Formula  Symmetry  System  Functional  Remark  Result  lab value
InS  Fm-3m, cubic  on the lattice of InSe  DFT (PBEsol)  -  mean nearest-neighbor separation 2.901 Å; S-site bond length averaged over the 6 nearest neighbours 2.901 Å  -
Mg<sub>4</sub>SSe<sub>2</sub>Te  P3m1, trigonal  -  DFT (r2SCAN)  -  atomic volume 27.1 Å³ per atom  -
Heusler SnMnNi<sub>2</sub>  -  -2.25% biaxial strain in the (111) plane  PW91  -  density of states within about 0.2 eV of the Fermi energy 0.648 states/eV per atom; average electron speed at the Fermi level 4.402 10⁵ m/s; spin polarization P close to the Fermi level -29.56 %; largest local magnetic moment (spin contribution) 3.327 μ_B  -
Ba3ZrTi2O9  Pmm2  +2% uniaxial strain along [001], other dimensions held  hybrid DFT (HSE06)  -  calculated direct band gap 4.121 eV  -
SnSi6C7  R3m  -  GFN1-xTB (tight binding)  -  reciprocal of the direction-averaged inverse hole effective mass 1.662 m0  -
tetragonal LiBO<sub>2</sub>  -  -  DFT (PBE)  -  atomic volume 7.3 Å³ per atom  LiBO2 (P21/c): volume 9.26 Å³/atom (diffraction)
GeSi5  P3m1  +1% biaxial strain in the (0001) plane  PET-OMAD-S (machine-learned potential)  -  atomic volume 20.7 Å³ per atom  -
IrCu5Al6  Pmmm  -  MACE-MPA-0 (machine-learned potential)  without LO-TO splitting  top zone-centre optical mode 343 cm-1  -